DFT results

According to HSE06 with spin-orbit coupling, Ag<sub>2</sub>GeS<sub>3</sub> (Cmc2<sub>1</sub>, no. 36) (with r2SCAN cell and atomic positions) has a calculated electronic band gap of 1.6 eV. As measured, Ag2GeS3 (Cmc21) has a band gap of 2.04 eV (powder, UV-vis diffuse reflectance).

At the G0W0 from r2SCAN level, CsCl-type cesium auride (Pm-3m, no. 221) (with r2SCAN cell and atomic positions) shows a calculated electronic band gap of 2.4 eV. When it is measured, the optical gap is 2.6 eV (optical absorption).

According to LC-ωPBE, potassium mercury tin sulfide (K<sub>2</sub>Hg<sub>3</sub>Sn<sub>2</sub>S<sub>8</sub>) (Aea2, no. 41) (using the r2SCAN-rVV10 relaxed structure) has a calculated electronic band gap of 6.9 eV. Measurements on it find a band gap of 2.4 eV (α, orthorhombic).

At the r2SCANh level, In<sub>4</sub>Te<sub>3</sub> (tetraindium tritelluride) (Pnnm, no. 58) shows a calculated electronic band gap of 0.8 eV. Experiment gives it a band gap of 0.48 eV.

At the HSE level, yellow-phase cesium lead triiodide shows a calculated electronic band gap of 3.2 eV.

According to GGA-PBEsol, thenardite (sodium sulphate) (Fddd, no. 70) has a calculated electronic band gap of 5.1 eV.

According to GGA-PBEsol, kagome-staircase nickel orthovanadate has a calculated electronic band gap of 0.8 eV. As measured, it has a band gap of 2.29 eV (Kagome staircase, single crystal, 300 K, optical absorption).

At the LC-ωPBE level, B<sub>11</sub>Ba<sub>4</sub>FO<sub>20</sub> (Cmc2<sub>1</sub>, no. 36) (with r2SCAN cell and atomic positions) shows a calculated electronic band gap of 12.3 eV.